DFT-PBE run on LuLaO2F2 in #166 finished: mass per unit volume = 7.35 g/cc, energy above the lowest-energy combination of other phases = 91 meV per atom, cohesive energy of the solid = 6.56 eV per atom
derived from G₀W₀@HSE06 run on rock salt BaTe, start: HSE06 finished: band gap increase from HSE06 to G0W0 = 0.86 eV
DFT-PBE run on Cu2La2SeS3 in #4, NSP calculation finished: volume = 21.4 A^3/atom
DFT-HSE06 run on MgSiO4H2 in #6 finished: calculated minimum direct band gap = 7.02 eV
DFT-r2SCAN run on AgKF3 in #227 finished: enthalpy of formation = -1.91 eV per atom
DFT-r2SCAN run on LuKGeS4 in #4 finished: mass per unit volume = 3.94 g/cc, energy above the lowest-energy combination of other phases = 4 meV per atom, cohesive energy of the solid = 4.39 eV per atom
DFT-HSE06 run on LiBeBO3 in P21 finished: calculated minimum direct band gap = 9.98 eV
DFT-PBE run on Cu4Os4La5Br2 in #164 finished: mass per unit volume = 8.00 g/cc, cohesive energy of the solid = 5.26 eV per atom, Fermi-level density of states = 0.74 per eV per atom
r2SCAN+U run on BiCrO3 in Fd-3m finished: magnetic moment per atom = 0.45 μ_B/atom; vs experimental value: BiCrO3 (C2/c): saturation moment per atom 0.01 μB (in a saturating field, approximate weak net moment of antiferromagnet, below 120 K)
PBEsol+DMFT on the frontier bands at 600 K, paramagnetic run on orthorhombic CuGeO3 in #51, kelvin: 600 finished: paramagnetic gap from DMFT on the frontier bands = 3.7 eV, long-time local moment m_z (frontier-band DMFT, PM phase) = 1 μB, single-axis instantaneous local moment (frontier-band DMFT) = 1 μB; vs experimental value: CuGeO3 (Pmma): optical gap 3.5 eV (roughly, at an unstated temperature, from the absorption edge)
DFT-r2SCAN run on Ni2Lu4C5 in #25 finished: mass per unit volume = 10.13 g/cc, energy above the lowest-energy combination of other phases = -22 meV per atom, cohesive energy of the solid = 6.39 eV per atom, Fermi-level density of states = 0.20 per eV per atom
the learned potential PET-MAD, at its own relaxed structure and not DFT's run on In4Rh2K in #123 finished: volume V from ML-potential-only geometry optimization = 26.10 A^3/atom, formation energy (MLIP relaxation, no DFT) = -0.296 eV per atom, energy above the convex hull after relaxation with a machine-learned potential alone = 129 meV per atom
DFT-PBE run on CrMoB8 in #10 finished: volume = 8.0 A^3/atom
DFT-r2SCAN run on SnFe2S4 in #65 finished: mass per unit volume = 4.08 g/cc, energy above the lowest-energy combination of other phases = 47 meV per atom, cohesive energy of the solid = 3.97 eV per atom, Fermi-level density of states = 0.20 per eV per atom; vs experimental value: SnFe2S4 (distorted inverse spinel, I41/a): density 4.32 g/cm³ (single crystal, X-ray density, X-ray diffraction)
DFT-r2SCAN run on NbCsO3 in #57 finished: calculated minimum direct band gap = 4.54 eV
DFT-r2SCAN run on Au3IrLu3La in #6 finished: B_0 = 93 GPa
DFT-r2SCAN run on Os2SbS3 in C2/m finished: B_0 = 153 GPa
r2SCAN+rVV10 run on NbO2F in #38 finished: volume = 15.3 A^3/atom
DFT-HSE06 run on BeNaAs in #194 finished: enthalpy of formation = -0.48 eV per atom
DFT-HSE06 run on ZnNi2HfSb2 in #160 finished: HSE06 band gap = 0.00 eV
r2SCAN+U run on FeLa2CaO6 in #12 finished: maximum local moment m_max = 3.31 μB, saturation magnetization = 0.00 T, energetic preference for ferromagnetism over the lowest-lying alternative ordering = -5 meV per magnetic atom
DFT-r2SCAN run on Sn3Pb2Cs4 in #4 finished: calculated minimum direct band gap = 1.07 eV
DFT-r2SCAN run on B2O3 in Fdd2 finished: mass per unit volume = 2.15 g/cc, energy above the lowest-energy combination of other phases = 36 meV per atom, cohesive energy of the solid = 6.69 eV per atom; vs experimental value: B2O3 (amorphous): density 1.8 g/cm³; B2O3 (phase not stated): cohesive energy 748.81 kcal/mol (single crystal, 0 K)
DFT-r2SCAN run on AlCo7 in #225 finished: mass per unit volume = 8.21 g/cc, energy above the lowest-energy combination of other phases = 69 meV per atom, cohesive energy of the solid = 4.65 eV per atom, Fermi-level density of states = 0.72 per eV per atom